AlTi3O (space group Cmcm, no. 63), (110)-oriented surface, 11.6 Å thick film
functional: HSEsol
calculated electronic band gap: 0.00 eV

CuPdSc (space group Cmcm, no. 63), (100)-oriented surface, 6.4 Å thick film
functional: r2SCAN meta-GGA
calculated electronic band gap: 0.00 eV

rutile-type CrO2, (100)-oriented surface, 8.8 Å thick film
functional: rev-vdW-DF2+U
calculated electronic band gap: 0.00 eV

MnMgP (space group P4/nmm, no. 129), (100)-oriented surface, 5.6 Å thick film
functional: HSEsol
calculated electronic band gap: 0.00 eV

Zn3Cu2 (space group Fdd2, no. 43), (100)-oriented surface, 4.3 Å thick film
functional: HSE06 hybrid DFT
calculated electronic band gap: 0.00 eV

Sn2CaTe3 (space group Immm, no. 71), (001)-oriented surface, 13.4 Å thick film
functional: DFT-LDA
calculated electronic band gap: 0.23 eV

AlMoTi2, thin (110)-oriented layer, roughly 14 Å in thickness, outermost Ti sites occupied by Nb
functional: HSEsol
calculated electronic band gap: 0.00 eV

Nb (space group P63/mmc, no. 194), (10-10)-oriented surface, 9.4 Å thick film
functional: vdW-DF3-opt1
calculated electronic band gap: 0.00 eV
experiment: bulk Nb (Im-3m): band gap 0 eV (a metal, no gap)

GaPt3Fe (space group C2/c, no. 15), (100)-oriented surface, 8.7 Å thick film
functional: HISS
calculated electronic band gap: 0.00 eV

ordered Ge0.5Sn0.5O2 (space group I41md, no. 109)
functional: DFT-LDA
calculated electronic band gap: 0.97 eV

Ga3CuSc2 (space group P3m1, no. 156), (11-20)-oriented surface, 8.4 Å thick film
functional: HISS
calculated electronic band gap: 0.00 eV

InCu2Sc2 (space group P4/mbm, no. 127)
functional: HISS
calculated electronic band gap: 0.00 eV

Ga4B2N4AsP (space group Cm, no. 8)
functional: DFT (PBEsol)
calculated electronic band gap: 0.94 eV

SnZrTe4 (space group Cmc21, no. 36), freestanding sheet, 1L
functional: HSE06+D3(BJ)
calculated electronic band gap: 1.24 eV

Cu3AgPd2, thin (101)-oriented layer, parent-cubic {310} orientation, thickness of about 8 Å, with replacement of the outermost copper by lithium
functional: DFT-LDA
calculated electronic band gap: 0.00 eV

Zn2CuY3Mg3 (space group P-62m, no. 189), (10-10)-oriented surface, 6.4 Å thick film
functional: r2SCAN meta-GGA
calculated electronic band gap: 0.00 eV

Sc2Se3 (space group P21/m, no. 11), (100)-oriented surface, 13.0 Å thick film
functional: MGGAC
calculated electronic band gap: 1.44 eV
experiment: bulk Sc2Se3 (Fddd): band gap 2.13 eV

Y3AsS2 (space group P-3m1, no. 164), (11-20)-oriented surface, 5.9 Å thick film
functional: HSE06 hybrid DFT
calculated electronic band gap: 0.00 eV

Bi3Mn2, thin (0001)-oriented layer, roughly 9 Å in thickness, outermost Mn sites occupied by Ti
functional: PBEsol+DMFT
calculated electronic band gap: 0.00 eV

Pd5Pt4Ge4 (space group I4/m, no. 87), (101)-oriented surface, 11.1 Å thick film
functional: HSE06 hybrid DFT
calculated electronic band gap: 0.00 eV

Co2RhLa6 (space group P-31m, no. 162)
functional: HISS
calculated electronic band gap: 0.00 eV

delta-GaSe (space group P63mc), sheet, 2 layers
functional: r²SCAN+D3(BJ)
calculated electronic band gap: 2.05 eV
experiment: GaSe (P63mc): band gap 2.3 eV (film, 3 layers, 77 K, scanning tunnelling spectroscopy)

ZnFe8 (space group I4/mmm, no. 139)
functional: r2SCAN meta-GGA
calculated electronic band gap: 0.00 eV

NiNb3 (space group Pm-3n, no. 223)
functional: r²SCAN+rVV10
calculated electronic band gap: 0.00 eV